DFT results

beta-neodymium, no spin
functional: DFT (PBE)
average volume per atom: 35.6 A^3/atom
experiment: Nd (P63/mmc): volume = 34.18 Å³/atom (diffraction)

hexagonal TmPt2Sn in #194
functional: DFT (PBE)
shear modulus of elasticity: 48.7 GPa
modulus of elasticity: 130 GPa

orthorhombic Na2CuAlP2 in #72
functional: PBEsol, on the structure from r2SCAN+rVV10
electronic part of the relative permittivity from the PBEsol functional: 9.05

orthorhombic KO2 (potassium hyperoxide) in #71
functional: hybrid DFT (HSE06)
calculated Eg: 1.80 eV

TlCuTe in Pnma
functional: r2SCAN+rVV10
formation energy per atom: -0.17 eV per atom

hexagonal YAgGe in #186
functional: DFT (PBE)
ρ: 6.98 g/cm³
atomization energy per atom: 4.11 eV per atom
DOS at the Fermi level: 0.13 per eV per atom

trigonal TaVN in #156
functional: DFT (r2SCAN)
formation energy per atom: -0.94 eV per atom

cubic RbLi3TiS4 in #215
functional: r2SCANh
calculated minimum direct band gap: 4.09 eV
ρ: 1.96 g/cm³
signed distance to the hull of all other phases (positive above): 30 meV atom⁻¹